Calculated properties

Hg4TeS3 (space group I-42m) by HSE06 → theoretical band gap 0.19 eV
Sc$_2$CrC$_3$ (space group Pbam, No. 55) by r2SCAN → ratio of the second-greatest to the greatest of the three principal plasma energies 0.51, share of sunlight that a flat surface absorbs 52 %, transmittance of daylight through a film 200 nm thick 0.00 %, plasmonic quality −ε1/ε2 at 555 nm 0.00, reflectance at 555 nm 40 %, contrast of the reflectance between polarisations at 555 nm 9 points
zinc blende CdTe (space group F$\bar{4}$3m, No. 216) by r2SCAN → bulk modulus 40 GPa; vs experiment: bulk modulus = 44.5 GPa (zincblende)
Ag2HfF7 (space group Cmcm) by HSE06 → theoretical band gap 2.54 eV
CoPdSb$_2$ (space group P$\bar{3}$m1, No. 164) by r²SCAN+rVV10 → largest atomic moment 0.52 μB, magnetisation 0.00 T, size of the spin polarisation at Fermi level 0.00 %, lead of parallel spins over the best other order -8 meV per magnetic atom
BaPb$_3$Te$_4$ (space group Cmmm, No. 65) by r²SCAN+rVV10 → hole mass in the heaviest direction 0.59 mₑ, holes' distance to the next band at their edge 0.44 eV, holes' least distance to the next band, among the states near their edge 0.04 eV, distance from the holes' edge to the other spin's 0.00 eV
(21$\bar{3}$0)-oriented LuInO$_3$ surface (space group P6$_3$cm, No. 185) by r²SCAN+rVV10 → surface energy 1.34 J/m2
(001)-oriented Zr$_2$Cd surface (space group I4/mmm, No. 139) by r2SCAN → surface energy 1.37 J/m2
BaSrMn$_2$O$_6$ (space group P6$_3$/mmc, No. 194) by Boltzmann equation in r²SCAN+U (remark: without scattering by spins) → ratio of the best direction's lattice thermal conductivity to the worst's at 300 K by the Boltzmann equation in r2SCAN+U 1.03, lattice thermal conductivity in its worst direction at 300 K by the Boltzmann equation in r2SCAN+U 4.64 W/(m K), mean lattice thermal conductivity in r2SCAN+U at 300 K 4.69 W/(m K)
Co2P (space group Pnma), (102) surface by r2SCAN → work function 4.65 eV
Al$_2$TeSe$_4$ (space group I4/m, No. 87), temperature: 300, mass of: Al, mass: 114.8 by Boltzmann equation in r²SCAN+rVV10, with Al's mass set to 114.8 → mean lattice thermal conductivity at 300 K by the Boltzmann equation in r2SCAN, with one element's mass changed 4.91 W/(m K), lattice thermal conductivity in its best direction at 300 K by the Boltzmann equation in r2SCAN, with one element's mass changed 6.55 W/(m K), lattice thermal conductivity in its worst direction at 300 K by the Boltzmann equation in r2SCAN, with one element's mass changed 4.09 W/(m K), ratio of the best direction's lattice thermal conductivity to the worst's at 300 K by the Boltzmann equation in r2SCAN, with one element's mass changed 1.60, mean lattice thermal conductivity with one isotope of each element at 300 K by the Boltzmann equation in r2SCAN, with one element's mass changed 5.00 W/(m K), mean width of the phonons, as a share of their frequency, at 300 K by the Boltzmann equation in r2SCAN, with one element's mass changed 1.08 %
Hf$_2$CuGe$_2$ (space group C2/m, No. 12) by r2SCAN → formation energy -0.59 eV/atom
PdCrO$_2$ delafossite by r²SCAN, from the optical spectrum → plasma energy of the free electrons 3.53 eV; vs experiment: plasma energy = 4.34 eV (single crystal, in the basal plane, 295 K, spectroscopic ellipsometry)
CuMn2(PO4)3 (space group P-1) by HSE06 → theoretical band gap 2.33 eV
Y2Rh3In (space group P-3m1) by r2SCAN → bulk modulus 131 GPa
(10$\bar{1}$4)-oriented MgCdTe$_2$ surface (space group R3m, No. 160) by r2SCAN → surface energy 0.44 J/m2
K2Al2Sb2O7 (space group P-3m1) by r²SCAN0 → static dielectric constant 6.8
monticellite (CaMgSiO$_4$) (space group Pnma, No. 62) by HSE06 → theoretical band gap 6.53 eV
CsAuO2 (space group Cmcm) by r2SCAN → net magnetic moment 0.00 μB/atom
KAs (space group P2$_1$2$_1$2$_1$, No. 19) by r2SCAN → lattice thermal conductivity in its best direction at 300 K by the Boltzmann equation in r2SCAN 1.01 W/(m K)
Mg$_3$WO$_6$ (space group R$\bar{3}$, No. 148) by BSE on r²SCAN → linear dichroism of the O K edge 0.49 Mb, depth of the O K edge's first peak under the conduction band by the Bethe-Salpeter equation 2.4 eV
Li$_4$Sn$_2$H (space group Cmmm, No. 65) by r2SCAN → bulk modulus 33 GPa
ZrNbSn (space group I4/mmm, No. 139) by r2SCAN → volume 21.2 Å³/atom
BaGaBi$_2$ (space group I4/mmm, No. 139) by Meep, on r²SCAN → wire-grid extinction ratio at 365 nm 27.3 dB, wire-grid transmittance at 365 nm 66 %
Ra$_{10}$(PO$_4$)$_6$S (space group P$\bar{3}$, No. 147) by TASK → theoretical excess of the least direct gap over the band gap in TASK 0.00 eV
(211)-oriented In$_2$S$_3$ surface (space group I4$_1$md, No. 109) by r²SCAN+rVV10 (remark: perhaps lowered by a distortion) → surface energy 0.51 J/m2
CaPdIn$_4$ (space group Cmcm, No. 63) by r²SCAN+rVV10 → density 7.22 g/cm³, energy above competing phases 10 meV/atom, cohesive energy 3.41 eV/atom, states at Fermi level 0.31 per eV per atom
(331)-oriented pyrochlore Gd$_2$Sn$_2$O$_7$ surface by r2SCAN (remark: may be polar) → surface energy 1.55 J/m2
TlBiSe$_2$ (space group R$\bar{3}$m, No. 166) by r²SCAN+rVV10 → volume 29.5 Å³/atom
Ca$_3$In$_2$O$_6$ (space group Pbam, No. 55) by HSE06 → net magnetic moment 0.00 μB/atom
(001)-oriented La$_3$ZrPd$_{12}$ surface (space group P4/mmm, No. 123) by r2SCAN → surface energy 1.38 J/m2
Sc2HfO5 (space group Cmcm) by r²SCAN, of the electrons alone, at long wavelengths → birefringence 0.039, refractive index 1.970